Computed values

NaGeAs in P63mc | HSE06 (remark: doubtful: it includes the strain energy of another functional's geometry) | formation energy: -0.32 eV per atom
CdZnSi2Sb3P in P1 | PBEsol | formation energy: 0.02 eV per atom
LiCaAs in P63/mmc | PBEsol | formation energy: -1.05 eV per atom
SrCu4In in F-43m | PBEsol | formation energy: -0.08 eV per atom
Sr3NF3 in Pm-3m | r2SCAN | formation energy: -2.94 eV per atom
Co5IrNi2Si4 in I-42m | PET-OMat-S (machine-learned potential) | formation energy: -0.32 eV per atom
Pt3Al in P-6m2 | r2SCAN | formation energy: -0.52 eV per atom; vs experiment: Pt3Al (P4/mbm): formation enthalpy -280 kJ/mol, or -0.7255 eV/atom (quoted from the de Boer 1988 and Pretorius 1991 compilations)
AlSiS3 in P-31m | PBEsol | formation energy: -0.82 eV per atom